Simulation summary

monoclinic HfGe₂Si₃N₈ (Pm) (+0.8% biaxial strain in the (100) plane) was studied in PBEsol, where its calculated min. direct gap equals 2.660 eV.
rock-salt lithium chloride (Fm3̄m) was studied in GW (G₀W₀@PBE), where its calculated min. direct gap equals 9.100 eV. Experimentally, it has a band gap of 9.4 eV (rock salt, mostly low-temperature values).
Within HSE06@PBE, δ-gallium monoselenide (P6₃mc) (+1% uniaxial strain along [11-20], other dimensions held) is found to have a calculated min. direct gap of 1.579 eV. As measured, GaSe (P63mc) has a band gap of 2.3 eV (film, 3 layers, 77 K, scanning tunnelling spectroscopy).
Within PBEsol, monoclinic La₃YO₆ (Pm) (-0.5% biaxial strain in the (001) plane) is found to have a calculated min. direct gap of 3.897 eV.
orthorhombic Cd₂ZnS₂Se (Imm2) (-2.4% biaxial strain in the (010) plane, other dimensions held) was studied in HSE06@PBE, where its calculated min. direct gap equals 1.840 eV.
Within HSE06@PBE, KInTe2 (I4/mcm) (+3% biaxial strain in the (110) plane) is found to have a calculated min. direct gap of 1.931 eV.
Within PBEsol, trigonal LaAgOS (lanthanum silver oxysulfide) (P3m1) (remark: doubtful: the gap is so narrow that the bands may be crossed or inverted) is found to have a calculated min. direct gap of 0.056 eV.
monoclinic ordered Si₀.₅Ge₂.₅N₄ (Pm) (+1.5% biaxial strain in the (010) plane) was studied in HSE06@PBE, where its calculated min. direct gap equals 3.647 eV.
Within HSE06, rock-salt BaS (Fm-3m) (+2% uniaxial strain along [001]) is found to have a calculated min. direct gap of 3.317 eV. Measurements on unstrained BaS (NaCl type, Fm-3m) find a smallest direct gap of 3.94 eV (single crystal, 2 K, direct gap at X point).
Within r2SCAN, vacancy-ordered double perovskite rubidium hexachlorostannate(IV) (-3% uniaxial strain along [110]) is found to have a calculated min. direct gap of 2.949 eV. In experiments on unstrained Rb2SnCl6 (Fm-3m), the optical gap is 4.42 eV (powder, diffuse reflectance).
orthorhombic ScNbO₄ (scandium orthoniobate) (Pmn2₁) (on the lattice of YNbO4) was studied in PBE, where its calculated min. direct gap equals 2.866 eV. Experimentally, unstrained ScNbO4 (monoclinic wolframite-type, P2/c) has a band gap of 4.8 eV (powder, UV-vis diffuse reflectance).
Within PBE+D3(BJ), orthorhombic AlB₂N₃ (Imm2) (+0.75% shear strain between [010] and [001]) is found to have a calculated min. direct gap of 3.318 eV.
rhombohedral ordered Sn₀.₅Ge₀.₅AlO₃ (R3) (+2.4% biaxial strain in the (0001) plane, other dimensions held) was studied in WC, where its calculated min. direct gap equals 1.712 eV.
orthorhombic potassium metaniobate (+2% biaxial strain in the (100) plane) was studied in GW (G₀W₀@LDA), where its calculated min. direct gap equals 4.804 eV.
Within PBEsol, a sheet of GeSnSSe3 is found to have a calculated min. direct gap of 0.369 eV.
rock-salt SrTe (Fm-3m) was studied in GW (G₀W₀@PBEsol), where its calculated min. direct gap equals 3.513 eV. Experimentally, it has a smallest direct gap of 3.6 eV (optical spectroscopy).
Within HSE06@PBE, monoclinic LuGa₂AlO₆ (Cm) (+3% biaxial strain in the (001) plane) is found to have a calculated min. direct gap of 4.098 eV.
3R-molybdenum(IV) selenide (R3m) (-2% biaxial strain in the (0001) plane) was studied in LDA, where its calculated min. direct gap equals 1.621 eV. When unstrained MoSe2 (P63/mmc) is measured, the smallest direct gap is 1.57 eV (300 K, A exciton transition energy, exciton binding not added).
Within PBEsol0, In2Te3 (Imm2) (+3% uniaxial strain along [001]) is found to have a calculated min. direct gap of 1.274 eV. Experimentally, unstrained In2Te3 (F-43m) has a smallest direct gap of 1.14 eV (298 K).
rhombohedral SnSi₁₁ (R3) (+4.5% biaxial strain in the (0001) plane, other dimensions held) was studied in GFN1-xTB (tight binding), where its calculated min. direct gap equals 0.474 eV.
rhombohedral GaBO₃ (gallium orthoborate) (R3̄c) (on the lattice of AlBO3) was studied in GW (G₀W₀@PBE), where its calculated min. direct gap equals 7.799 eV.
rhombohedral Sc₄Al₃N₇ (R3̄m) (-1% biaxial strain in the (0001) plane) was studied in r2SCAN, where its calculated min. direct gap equals 1.869 eV.
tetragonal SnPbO₂ (P4mm) (-1.5% biaxial strain in the (001) plane) was studied in r2SCAN+rVV10, where its calculated min. direct gap equals 2.076 eV.
Within LDA, HgCd2S2Se (P3m1) (remark: doubtful: the gap is so narrow that the bands may be crossed or inverted) is found to have a calculated min. direct gap of 0.039 eV.
Within HSE06@PBE, monoclinic Ge₂SiN₄ (Pm) (+2.4% shear strain between [001] and [010]) is found to have a calculated min. direct gap of 4.388 eV.
Within r2SCAN, orthorhombic La₂YScO₆ (Amm2) (at 15 GPa) is found to have a calculated min. direct gap of 4.082 eV.
A sheet of GaN was studied in PBE0@PBE, where its calculated min. direct gap equals 4.584 eV.
Within HSE06@PBE, SnSi3CGe3 (Cm) (-2.25% biaxial strain in the (001) plane, other dimensions held) is found to have a calculated min. direct gap of 0.610 eV.
Ga4TeSe3 (P3m1) (-3% biaxial strain in the (0001) plane) was studied in PBE0@PBE, where its calculated min. direct gap equals 2.106 eV.
monoclinic ordered InSe₀.₇₅S₀.₂₅ (Cm) was studied in HSE06@PBE, where its calculated min. direct gap equals 0.999 eV.
Within PBE0@PBE, MgZnO2 (R-3m) (-4.5% biaxial strain in the (0001) plane) is found to have a calculated min. direct gap of 5.851 eV. As measured, MgZnO2 (alloy, P63mc) has a band gap of 4.5 eV (film).
trigonal PbSi₅C₆ (P3m1) (+0.8% biaxial strain in the (10-10) plane) was studied in PBE0@PBE, where its calculated min. direct gap equals 2.454 eV.